First-principles data

- orthorhombic tridymite (silica) [C2221, No. 20], (110) surface plane, 13.2 Å thick film: HSE06@PBE ionization potential 7.88 eV [lab value: SiO2 (amorphous): ionisation energy = 9.4 eV]
- wurtzite ZnSe [P63mc]: DFT-LDA volume 21.8 Å³ per atom [lab value: volume = 22.39 Å³/atom (diffraction)]
- CsCl-type cesium iodide [Pm-3m, No. 221], neutral cesium interstitial, Cs-rich environment, 32 atoms per supercell: SevenNet-l3i5+D3(BJ) (machine-learned potential) defect formation energy 0.31 eV
- AlAgSeTe [Cc, No. 9], (010) surface plane, 4.4 Å thick film: GGA-PBE ionization potential 5.94 eV
- MoCoS2Se2 [Cm, No. 8]: rev-vdW-DF2 lattice constant a 12.10 Å, lattice constant b 3.143 Å, lattice constant c 5.795 Å, density 5.748 g/cm³, mean distance to the nearest neighbour 2.337 Å, β of the conventional cell 98.83 °
- 4H-silicon carbide [P63mc, No. 186], (10-10) surface plane, H-capped slab of thickness 10.7 Å: BLYP ionization potential 4.84 eV
- TiO2 (titanium dioxide) [Pnma, No. 62], bromine substitutional on oxygen (2-fold site), 1 in every 16 substituted: WC (remark: doubtful: it includes the strain energy of another functional's geometry) substitution energy 2.92 eV
- α-silicon nitride, boron substitutional on silicon (site 2 of 2), 1 in every 12 substituted: DFT-LDA substitution energy 2.71 eV
- Mo4W3 [C2/m, No. 12], (110) surface plane, 8.6 Å thick film: MACE-MPA-0 (machine-learned potential) surface energy 3.17 J/m²
- C15 Zn2Zr: GGA-PBEsol lattice constant a 7.266 Å [lab value: a = 7.41 Å (cubic)]
- HfSSe [P3m1, No. 156], atomically thin sheet, 4 layers thick: GGA-PBE (remark: doubtful) electron affinity 5.18 eV
- LuYO3 [P3m1, No. 156], (11-20) surface plane, 7.2 Å thick film: GGA-PBEsol ionization potential 4.49 eV